Calculated properties

* Rb<sub>3</sub>Bi (space group Fm-3m, No. 225), at 2 GPa: DFT (LDA) computed smallest direct gap 0.729 eV
* InGaN2 (space group P3m1): r2SCAN+rVV10 computed smallest direct gap 0.644 eV; vs experiment: In0.5Ga0.5N (alloy, wurtzite, P63mc): band gap = 1.75 eV (film, 295 K, optical absorption)
* GaAl7N8 (space group P3m1), -1.5% biaxial strain in the (0001) plane: HSE06@PBE computed smallest direct gap 4.754 eV
* Rb2AgSbCl6 (space group Fm-3m), +2.4% biaxial strain in the (111) plane: DFT-r2SCAN computed smallest direct gap 2.552 eV
* Sr<sub>2</sub>TiSnO<sub>6</sub> (space group Fm-3m, No. 225), on the lattice of Sr2ZrSnO6: HSEsol computed smallest direct gap 4.216 eV
* diopside (CaMgSi2O6) (space group C2/c), -1.5% uniaxial strain along [010]: PBE0@PBE computed smallest direct gap 7.588 eV
* KLiTa<sub>2</sub>O<sub>6</sub> (space group Pmm2, No. 25), +1.6% uniaxial strain along [010]: PBE0@PBE computed smallest direct gap 4.742 eV
* Ge3SiO8 (space group P2/m), -1% biaxial strain in the (100) plane: GW (G0W0@PBE) computed smallest direct gap 4.868 eV
* ZrSnS4, sheet, +1% biaxial strain in its plane: HSE06@PBE computed smallest direct gap 1.830 eV
* Lu<sub>2</sub>GaAlS<sub>5</sub>O (space group Cm, No. 8): WC computed smallest direct gap 0.907 eV
* PbBi<sub>2</sub>TiO<sub>6</sub> (space group R32, No. 155), at 6 GPa: DFT-PBE computed smallest direct gap 0.855 eV
* GaSe, sheet, +2% biaxial strain in its plane: HSE06@PBE computed smallest direct gap 2.609 eV